Crystal  Symmetry  Case  Method  Remark  Result  expt.
C$_2$N$_4$Si  Pn-3m, No. 224  +3% biaxial strain parallel to (001)  mBJ  -  calculated band gap 5.81 eV  -
Ca$_2$Ni$_2$O$_5$  P4/mmm, No. 123  -  DFT (r2SCAN)  -  density of states within about 0.2 eV of the Fermi level 0.409 states/eV per atom  -
Sb$_4$Te$_3$  R-3m, No. 166  -  r2SCAN+D4+SOC  doubtful: it includes the strain energy of another functional's geometry  energy of formation -0.08 eV/atom  -
Hg$_3$Se$_2$Sn$_2$Te$_3$  Imm2, No. 44  -  DFT-PBEsol  -  calculated band gap 0.00 eV  -
C15 HfW$_2$  -  -  PET-MAD-S 1.6 (machine-learned potential)  -  shear modulus (Hill average) 99.46 GPa; Young's modulus (Hill average) 249.9 GPa; elastic constant C11 275.4 GPa; elastic constant C12 118.8 GPa; elastic constant C44 116.7 GPa; Poisson's ratio (Hill average) 0.256  -
CoIrPt2Cu2  C2/m  -  DFT (LDA)  doubtful: it includes the strain energy of another functional's geometry  energy of formation 0.04 eV/atom  -
Mo$_5$NbW$_4$  P4/mmm, No. 123  -  PET-OMat-S (machine-learned potential)  -  elastic constant C44 107.0 GPa; Poisson's ratio (Hill average) 0.299; longitudinal speed of sound in a polycrystal 5.601 km/s; transverse speed of sound in a polycrystal 3.001 km/s; elastic Debye temperature 394.7 K  -
BCl$_5$GeH$_3$NSi  P2$_1$/m, No. 11  pressurized to 3 GPa  HLE17  -  calculated band gap 5.59 eV  -
H2CoO2  P-3m1  -  hybrid DFT (HSE06)  -  net moment 0.60 μB/atom  -
Co$_7$Ge$_6$Zr$_4$  Im-3m, No. 229  -  DFT (r2SCAN)  doubtful: it includes the strain energy of another functional's geometry  energy of formation -0.55 eV/atom  -
Mo$_2$Nb$_3$Ta$_2$  R-3m, No. 166  -  DFT-PBEsol  without LO-TO splitting  top optical phonon 230 cm-1  -
Ti3V2  R-3m  -  MACE-MPA-0 (machine-learned potential)  -  shear modulus (Hill average) 32.31 GPa; Young's modulus (Hill average) 87.80 GPa; elastic constant C11 157.3 GPa; elastic constant C12 76.29 GPa; elastic constant C13 84.37 GPa; elastic constant C33 130.4 GPa  -
Cr4FeAl5  P4/mmm  -  DFT-PBEsol  -  volume 13.1 Å³/atom  -
Al$_3$Ge$_2$SiSr$_3$Zn$_6$  C2, No. 5  -  DFT (r2SCAN)  -  volume 19.9 Å³/atom  -
InNbS$_3$  P2$_1$/m, No. 11  -0.5% biaxial strain parallel to (100)  rev-vdW-DF2  -  density of states within about 0.2 eV of the Fermi level 0.201 states/eV per atom; energy relative to the unstrained cell 0.477 meV/atom; mean in-plane stress, positive in tension -0.632 GPa  -
Cu$_2$Nb  I4/mmm, No. 139  -  DFT-PBEsol  -  energy of formation 0.06 eV/atom  -
carbon dioxide-III  Cmce, No. 64  pressurized to 2 GPa  DFT (r2SCAN)  -  hole mass (harmonic mean over directions) 2.546 m_e  -
Hf$_2$N$_4$VZr  Pmmm, No. 47  pressurized to 9 GPa  PBEsol+DMFT  -  largest lasting moment of a d shell in the paramagnet 2.056 μB; largest instantaneous moment of a d shell 2.478 μB  -
AuDyPd$_4$  F-43m, No. 216  -  rev-vdW-DF2+U+SOC  -  net moment 0.83 μB/atom  -
MnSb$_4$Se$_8$  R-3m, No. 166  +2.4% biaxial strain parallel to (0001)  DFT (r2SCAN)  -  volume 27.1 Å³/atom  -
Hf$_2$NbSn  Cmcm, No. 63  -  optPBE-vdW  -  density of states within about 0.2 eV of the Fermi level 0.808 states/eV per atom  -
Co$_5$Mn$_2$  R-3m, No. 166  -  DFT-PBEsol  -  volume 10.3 Å³/atom  -
LaPt$_2$Zn$_2$  I4/mmm, No. 139  -  LAK  -  density of states within about 0.2 eV of the Fermi level 0.417 states/eV per atom  -
As$_4$Ca$_5$Ga$_2$  Cmce, No. 64  -  hybrid DFT (HSE06)  doubtful  calculated band gap 0.21 eV  -
RhMn  Pm-3m  -  SevenNet-l3i5 (machine-learned potential)  -  longitudinal speed of sound in a polycrystal 5.510 km/s; transverse speed of sound in a polycrystal 2.752 km/s; elastic Debye temperature 380.9 K  -
Ba$_2$Cu$_2$NiO$_2$Se$_2$  I4/mmm, No. 139  -  DFT-PBEsol  -  density 6.832 g/cm³; mean distance to the nearest neighbour 2.341 Å; lattice constant a 3.941 Å; lattice constant c 20.36 Å; mean distance from the Ni site to its 4 nearest neighbours 1.970 Å  a = 4.113, c = 19.445 Å (powder XRD)
Li2HfZr3N6  Cm  at 4 GPa  hybrid DFT (HSE06)  -  lattice constant a 16.19 Å; lattice constant b 3.213 Å; lattice constant c 5.568 Å; density 6.714 g/cm³; mean distance to the nearest neighbour 2.165 Å; shortest distance from N to its first shell of neighbours 2.089 Å  -
Co$_4$Nb$_8$Sb$_3$Sn  Cm, No. 8  -1.2% biaxial strain parallel to (100)  r2SCAN+SOC  -  calculated band gap 0.00 eV  -
AlCaGaPt$_2$  P4/nmm, No. 129  -  PET-MAD-S 1.6 (machine-learned potential)  without LO-TO splitting  top optical phonon 325 cm-1  -
CoFePd$_6$  P4/mmm, No. 123  -2.25% biaxial strain parallel to (001)  hybrid DFT (HSE06)  -  density of states within about 0.2 eV of the Fermi level 0.469 states/eV per atom; spin polarisation near the Fermi level -54.74 %; largest spin moment on one atom 3.771 μB  -
Al$_8$CoNi$_2$  P-1, No. 2  -  DFT (r2SCAN)  -  density of states within about 0.4 eV of the Fermi level 0.346 states/eV per atom; shear modulus (Hill average) 58.95 GPa; Young's modulus (Hill average) 147.7 GPa; Poisson's ratio (Hill average) 0.253; longitudinal speed of sound in a polycrystal 6.691 km/s; transverse speed of sound in a polycrystal 3.847 km/s  -
Al$_2$CoCu$_6$Ru$_3$  Cm, No. 8  ε_[010] = +4.5%, uniaxial  hybrid DFT (HSE06)  -  net moment 0.35 μB/atom  -